First-principles data

Formula  Symmetry  Functional  ΔHf [eV/atom]  experiment
BaSeO3  P2_1/m, #11  HSE06+D3  -2.0  formation enthalpy = -1041 kJ/mol, or -2.157 eV per atom
SrWO3  Pm-3m  r2SCAN meta-GGA  -2.6  -
barium molybdenum oxide Ba4Mo5O15  P4/m, #83  r2SCAN meta-GGA  -2.6  -
K4ZrTe3Se  Pnma, #62  r2SCAN meta-GGA  -1.3  -